DFT results

Crystal, Space group, Case, Method, Remark, Result, expt.
Bi2SSeI2, Pm, -, rVV10, without LO-TO splitting, highest zone-center phonon frequency 227 cm-1, -
(010) Ti4Mo3 surface, Cm, d_slab = 4.7 Å, HSE06, doubtful: it includes the strain energy of another functional's geometry, surface energy 2.52 J/m2, -
MgPd5Te, P4/mmm, "Se(Te) center, 1 in every 4 substituted", HSE06, -, substitution energy 0.47 eV, -
Y3IrNi2Al3, P-62m, -, GGA-PBEsol, -, elastic constant C33 138.1 GPa; elastic constant C44 52.15 GPa; Poisson's ratio (Hill average) 0.354; longitudinal speed of sound in a polycrystal 4.792 km/s; transverse speed of sound in a polycrystal 2.279 km/s; elastic Debye temperature 290.4 K, -
Sr2BeP2, Cmc21, -, PET-OMAD-S (machine-learned potential), -, shear modulus (Hill average) 30.67 GPa; Young's modulus (Hill average) 75.68 GPa; Poisson's ratio (Hill average) 0.234; longitudinal speed of sound in a polycrystal 5.079 km/s; transverse speed of sound in a polycrystal 2.994 km/s; elastic Debye temperature 342.9 K, -
Hf4Rh3Zn, I4/mmm, "(100) surface, 11.6 Å film", vdW-DF3-opt2, "doubtful: the cells may differ in a second way, such as a distortion that only some of them made, so their differences needn't come from the stated change", work function 4.35 eV, -
(11-20) HfAuZn4 surface, P6/mmm, d_slab = 8.6 Å, HSE06, -, calculated band gap 0.00 eV, -
1T-niobium(IV) selenide, -, -, LDA, -, volume 20.3 Å³/atom, NbSe2 (P-6m2): volume = 22.24 Å³/atom (diffraction)